- PtCu3Al8 (C222), under biaxial strain of +1.5% in the (001) plane, other dimensions fixed: DFT-PBEsol density of states within about 0.4 eV of the Fermi level 0.388 states/eV per atom, energy relative to the unstrained cell 5.238 meV/atom, mean in-plane stress, positive in tension 3.659 GPa
- ordered Mg0.25Hg0.5Zn0.25O (Pmmm): DFT (r2SCAN) density 9.189 g/cm³, mean distance to the nearest neighbour 2.308 Å, lattice constant a 3.299 Å, lattice constant b 4.617 Å, lattice constant c 6.583 Å, mean distance from the Hg site to its 6 nearest neighbours 2.323 Å
- Cu6InBi (Pmm2): PET-OMat-S (machine-learned potential) bulk modulus 90 GPa
- zinc-blende magnesium selenide, at the lattice parameters of AgSe: SevenNet-0 (machine-learned potential) shear modulus (Hill average) 18.75 GPa, Young's modulus (Hill average) 49.91 GPa, elastic constant C11 63.80 GPa, elastic constant C12 41.70 GPa, elastic constant C44 26.73 GPa, Poisson's ratio (Hill average) 0.331
- Si (silicon) (C2/m), under uniaxial strain of +3.6% in the [100] direction: PET-MAD-S 1.6 (machine-learned potential) energy relative to the unstrained cell 10.07 meV/atom, uniaxial stress, positive in tension 4.242 GPa
- Ta2WN3 (P3): DFT (r2SCAN) density of states within about 0.4 eV of the Fermi level 0.359 states/eV per atom
- Ag2Au7Sn3 (P3m1): PBE+D3(BJ) calculated band gap 0.00 eV
- SiO2 (silica) (Pnma), pressure: 8 GPa: PBE+D3(BJ) calculated smallest direct gap 6.148 eV; vs experiment: SiO2 (P42/mnm) at ambient pressure: optical gap 8.75 eV (single crystal, 290 K, optical absorption threshold)